According to derived from HSE06, and from an estimate of Ce³⁺'s light (PBEsol ΔSCF and a learned potential's force constants, scaled to measurement), TlCaI3 (Pnma) has a difference between the band gap and the estimated Ce³⁺ emission energy (E_g − E_em) of 0.55 eV.